Computed values

NaLiMnCl4 (No. 74) was studied in HSE06 hybrid DFT, where its largest sphere-integrated Mn moment magnitude equals 4.50 μ_B.
SnW(PO4)2 (No. 12) was studied in HSE06 hybrid DFT, where its largest sphere-integrated W moment magnitude equals 0.90 μ_B.
MgMn3TiO8 (No. 1) was studied in HSE06 hybrid DFT, where its largest sphere-integrated Mn moment magnitude equals 3.29 μ_B.
Rb3AgCo2Cl8 (No. 164) was studied in HSE06 hybrid DFT, where its largest sphere-integrated Co moment magnitude equals 2.57 μ_B.
Sc3N2 (R-3m) was studied in HSE06 hybrid DFT, where its largest sphere-integrated Sc moment magnitude equals 0.11 μ_B.
Within HSE06 hybrid DFT, KAgCoBr4 (I-4) is found to have a largest sphere-integrated Co moment magnitude of 2.64 μ_B.
CsTmMnCl6 (No. 149) was studied in HSE06 hybrid DFT (remark: 4f moments left out), where its largest sphere-integrated Mn moment magnitude equals 4.51 μ_B.
Within HSE06 hybrid DFT, SrMg30TiO32 (No. 123) is found to have a largest sphere-integrated Ti moment magnitude of 1.31 μ_B.
Within HSE06 hybrid DFT, Bi3O2(PO4)2 (No. 2) is found to have a largest sphere-integrated O moment magnitude of 0.12 μ_B.
Within HSE06 hybrid DFT, Ca2IrO4 (No. 142) is found to have a largest sphere-integrated Ir moment magnitude of 0.50 μ_B and a largest sphere-integrated O moment magnitude of 0.10 μ_B.
Within HSE06 hybrid DFT, SbP4O12 (P21) is found to have a largest sphere-integrated Sb moment magnitude of 0.19 μ_B.
CaInCr2O8 (I-4m2) was studied in HSE06 hybrid DFT, where its largest sphere-integrated Cr moment magnitude equals 0.77 μ_B.
Within HSE06 hybrid DFT, RbCr(PO4)2 (No. 147) is found to have a largest sphere-integrated Cr moment magnitude of 1.59 μ_B and a largest sphere-integrated O moment magnitude of 0.10 μ_B.
CaNi3(P2O7)2 (No. 14) was studied in HSE06 hybrid DFT, where its largest sphere-integrated Ni moment magnitude equals 1.75 μ_B. Experiment gives it an ordered moment of 1.98 μB (monoclinic trimer chain, for Ni, 1.5 K, powder neutron diffraction).
Cs2KMnI6 (No. 164) was studied in HSE06 hybrid DFT, where its largest sphere-integrated Mn moment magnitude equals 4.43 μ_B.
Within HSE06 hybrid DFT, Li2V3WN6 (No. 12) is found to have a largest sphere-integrated V moment magnitude of 1.04 μ_B.
Within HSE06 hybrid DFT, PaUO4 (P4/mmm) is found to have a largest sphere-integrated U moment magnitude of 1.87 μ_B and a largest sphere-integrated Pa moment magnitude of 0.66 μ_B.
Within HSE06 hybrid DFT, TlMnO3 (No. 15) is found to have a largest sphere-integrated Mn moment magnitude of 3.34 μ_B.
Within HSE06 hybrid DFT, K3Li2RhF9 (No. 164) is found to have a largest sphere-integrated Rh moment magnitude of 0.62 μ_B.
Within HSE06 hybrid DFT, Ag3SbF12 (No. 2) is found to have a largest sphere-integrated Ag moment magnitude of 0.58 μ_B.
Within HSE06 hybrid DFT, Ba3Ti2VO9 (No. 12) is found to have a largest sphere-integrated V moment magnitude of 0.78 μ_B.
LiCe3(PO4)4 (No. 1) was studied in HSE06 hybrid DFT, where its largest sphere-integrated Ce moment magnitude equals 0.59 μ_B.
AgGa2Se4 (No. 82) was studied in HSE06 hybrid DFT, where its largest sphere-integrated Ag moment magnitude equals 0.14 μ_B and its largest sphere-integrated Se moment magnitude equals 0.13 μ_B.
Within HSE06 hybrid DFT, Os2NBr8 (No. 12) is found to have a largest sphere-integrated Os moment magnitude of 0.39 μ_B, a largest sphere-integrated Br moment magnitude of 0.15 μ_B and a largest sphere-integrated N moment magnitude of 0.13 μ_B.